DFT results

PbZn31Te32 [P-4m2]; r2SCAN+rVV10; theoretical bandgap energy: 0.76 eV
NaBiS2 (sodium bismuth sulfide) [R-3m]; r²SCAN; theoretical lowest direct bandgap: 1.95 eV [experiment: NaBiS2 (alloy, Fm-3m): band gap 1.4 eV (nanostructure, optical absorption)]
pyrochlore Ca2Ru2O7; r²SCAN; compression modulus: 168 GPa
SrMoN2 [P63/mmc]; r²SCAN; compression modulus: 213 GPa